DFT-LDA run on SiGe in P6₃/mmc, No. 194 finished: longitudinal wave speed c_L in a polycrystal = 5.136 km/s, transverse wave speed c_T in a polycrystalline solid = 2.530 km/s, Debye temperature derived from elastic moduli = 326.6 K
DFT-LDA run on GeZrO₃ in I4/m, No. 87, P = 0.5 GPa finished: orientationally averaged effective hole mass (harmonic average) = 1.650 m0
GGA-PBE run on GaSrGeH in P3m1, No. 156, at the lattice parameters of CaGaGeH finished: average distance from the Sr site to its 3 nearest neighbors = 2.429 Å
PW91 run on ScFeCl6, sheet, +2% biaxial strain in its plane (remark: doubtful) finished: orientationally averaged effective hole mass (harmonic average) = 4.631 m0
LDA (VWN) run on alpha-ZrNI in Pmmn finished: orientationally averaged effective hole mass (harmonic average) = 0.361 m0
rVV10 run on cubic HfSrO₃ in Pm3̄m, No. 221, P = 4.5 GPa finished: Voigt–Reuss–Hill shear modulus = 103.6 GPa, Hill-averaged Young's modulus = 261.1 GPa, elastic tensor component C11 = 378.7 GPa, elastic tensor component C12 = 82.54 GPa, elastic tensor component C44 = 81.29 GPa [expt.: HfSrO3 (orthorhombic perovskite, Pnma) at ambient pressure: shear modulus = 87.9 GPa (ceramic, 298 K, 91% dense, ultrasonic pulse-echo); HfSrO3 (perovskite, Pnma) at ambient pressure: Young's modulus = 220 GPa (polycrystal, 91% dense)]
r²SCAN run on Re3Mn3In2C2 in P4mm (remark: not the ground state) finished: magnetic moment = 1.00 μB per atom
HSE06@PBE run on Ge2SSe in Amm2 finished: calculated bandgap = 1.15 eV [expt.: Ge2SSe (alloy, Pnma): band gap = 1.28 eV (optical absorption)]
PBE+D3(BJ) run on TaSe₂ in R3̄m, No. 166, at the lattice parameters of TaS₂ finished: DOS within ~0.2 eV of E_F = 0.484 states/eV per atom, Fermi velocity averaged over the Fermi surface = 6.020 10⁵ m/s, polarization-averaged intraband plasma energy = 5.121 eV, bare in-plane plasma frequency ω_p,ab = 5.809 eV, Drude plasma energy ħω_p along the c axis = 3.345 eV, (ρλ)_avg over directions = 11.98 10⁻¹⁶ Ω m² [expt.: TaSe2 (P63/mmc): plasma energy = 0.746 eV (along c, from the spectral weight below 2,000 cm⁻¹, by infrared reflectivity, on a single crystal); unstrained TaSe2 (P63/mmc): plasma energy = 0.746 eV (single crystal, along c, polarised reflectivity)]
PET-OMAD-S (machine-learned potential) run on Cs2ClBr in P4mm, -1% biaxial strain in the (001) plane finished: elastic strain energy = 0.843 meV/atom, ⟨σ_∥⟩ (tension positive) = -0.381 GPa
PET-OMat-S (machine-learned potential) run on Al₃Pt₂ in P3̄m1, No. 164 finished: enthalpy of formation = -1.00 eV atom⁻¹ [expt.: formation enthalpy = -475 kJ/mol (quoted from the de Boer and Pretorius compilations)]
r²SCAN run on GeC₂O₆ in C222, No. 21 (remark: doubtful) finished: orientationally averaged effective hole mass (harmonic average) = 2.342 m0